First-principles data

Compound & Space group & System & measured & Functional & Remark & Result \\
\hline
FeCu4S4 & I-42m & +2% uniaxial strain along [001] & - & HISS & - & calculated band gap 0.00 eV \\
RuPdGa2 & Fm-3m & - & - & PBEsol+SOC & - & density of states within about 0.2 eV of the Fermi level 0.434 states/eV per atom; mean Fermi velocity 4.844 10⁵ m/s \\
Li3Tl & Fm-3m & at 1.5 GPa & Li3Tl (Fm-3m) at ambient pressure: volume 18.55 Å³/atom (diffraction) & PET-OMAD-S (machine-learned potential) & - & volume 16.9 Å³ per atom \\
Li5PS & P4/mmm, No. 123 & - & - & SevenNet-l3i5 (machine-learned potential) & - & energy of formation -0.94 eV per atom \\
ZnGe2 & Fm-3m, No. 225 & - & - & RPA@r2SCAN & - & energy of formation 0.37 eV per atom \\
Ba3Sb2O8 & R-3m, No. 166 & (0001) plane strained biaxially by +2.4%, remaining dimensions unchanged & - & PBEsol & - & calculated band gap 2.78 eV \\
Ga2Al2PSb3 & P3m1 & - & - & PBEsol & without LO-TO splitting & top optical phonon 409 cm⁻¹ \\
RbCsY2Se4 & P-6m2 & - & - & TM & - & mean electron mass 0.51 electron masses \\